Calculated properties

Within PBE+D3(BJ), a sheet of 1T-HfSe2 [P-3m1] (3 layers) is found to have an ionization energy of 5.44 eV.
Within PBE+D3(BJ), Cl substituting for S (next to 3 Ta) in TaMoS4 [P-6m2] (1 in 16) is found to have a density of states within about 0.4 eV of the Fermi level of 0.247 states/eV per atom.
A neutral Hf vacancy in HfZr3CN3 [#160] (relative to the pure elements, supercell of 32 atoms) was studied in DFT-PBEsol, where its formation energy equals 3.58 eV.
Within LAK, Nb2CrCo3 [#194] is found to have a density of states within about 0.4 eV of the Fermi level of 1.040 states/eV per atom.
A sheet of Y2GeI2 [R-3m] (3 layers) was studied in MACE-MPA-0+D3(BJ) (machine-learned potential), where its cleavage energy equals 0.33 J/m2.
Within optB88-vdW, Ga substituting for Ge (site 1 of 3) in GeC [C2] (1 in 15) is found to have a density of states within about 0.4 eV of the Fermi level of 0.259 states/eV per atom.
Within DFT-PBEsol, InAlN2 [R3m] is found to have a lattice constant a of 3.301 Å and a lattice constant c of 16.39 Å.
Within DFT-PBE, a (001)-oriented film of titanium digermanide (thickness of about 11 Å, with substitution of the outermost Ti by Mo) is found to have a density of states within about 0.2 eV of the Fermi level of 0.734 states/eV per atom.
Within DFT-PBEsol, a 2D form of ScNbN2Br2 is found to have a lattice constant a of 3.485 Å, a lattice constant b of 3.999 Å and a height between the outermost atoms of 5.722 Å.
Within DFT-PBE, orthorhombic tritantalum pentanitride (remark: doubtful: it includes the strain energy of another functional's geometry) is found to have a formation energy of -1.01 eV/atom. Experiment gives Ta3N5 (Cmcm) a formation enthalpy of -849.8 kJ/mol (powder, high-temperature oxide melt drop solution calorimetry).
Within DFT-PBEsol, TaMoCo2 [#65] is found to have a density of states within about 0.4 eV of the Fermi level of 0.960 states/eV per atom.
Within DFT-PBE, Ta substituting for Hf in HfNb2CN2 [P-3m1] (1 in 4) is found to have a density of states within about 0.4 eV of the Fermi level of 0.377 states/eV per atom.